Calculated properties

Task: estimate the PET-OMAD-S (machine-learned potential) result for a two-dimensional structure of SrHfSe6.
Answer: heat of formation -0.92 eV atom⁻¹

Q: What does PET-MAD-S 1.6+D3(BJ) (machine-learned potential) give for Ga7AlP8 (P3m1, #156) (-1% biaxial strain in the (0001) plane)?
A: The cell volume per atom is 19.7 Å³/atom.

Measurements on CdTe (F-43m) find a volume of 34.01 Å³/atom (diffraction).
Q: What does MACE-MPA-0 (machine-learned potential) give for zinc-blende CdTe (F-43m)?
A: The cell volume per atom is 36.8 Å³/atom.

Task: estimate the SCAN result for Sc3Al2N5 (R-3m, #166).
Answer: harmonic mean of the directional hole effective masses 0.456 m_e

Q: What does r2SCAN give for Sr3ZrHfTiO9 (Amm2, #38) (+0.75% biaxial strain in the (100) plane)?
A: The electron effective mass is 0.82 m_e.

Task: estimate the PET-MAD-S 1.6 (machine-learned potential) result for HfZr2TiO8 (Pm, #6).
Answer: cell volume per atom 11.3 Å³/atom

Task: estimate the CHGNet 0.3.0 (machine-learned potential) result for GeTe (Fm-3m, #225) (on the lattice of MnTe).
Answer: stiffness matrix element C11 142.1 GPa, stiffness matrix element C12 52.79 GPa and stiffness matrix element C44 0.15 GPa

Q: What does rev-vdW-DF2 give for PbZrCO (P3m1)?
A: The harmonic mean of the directional hole effective masses is 2.058 m_e.

Q: What does LDA give for β-Mo2N (+2% uniaxial strain along [001], other dimensions held)?
A: The density of states within about 0.2 eV of the Fermi energy is 0.671 states/eV per atom and the uniaxial stress σ (positive in tension) is 8.485 GPa.

Q: What does rVV10 give for Cd2FeClBr5 (P3m1, #156) (-2.25% biaxial strain in the (0001) plane)?
A: The cell volume per atom is 26.5 Å³/atom.

Q: What does PET-OMat-S (machine-learned potential) give for Mg2MnSe3 (C2/m, #12)?
A: The shear modulus (VRH average) is 38.86 GPa, the Hill-averaged Young's modulus is 97.21 GPa, the Poisson's ratio (Hill) is 0.251, the isotropic aggregate V_P is 5.066 km s⁻¹, the transverse elastic wave velocity in the polycrystal is 2.921 km s⁻¹ and the elastic-constant Debye temperature T_D is 351.7 K.

Q: What does revPBE give for MgZnSe2 (P3m1, #156)?
A: The heat of formation is -0.95 eV atom⁻¹.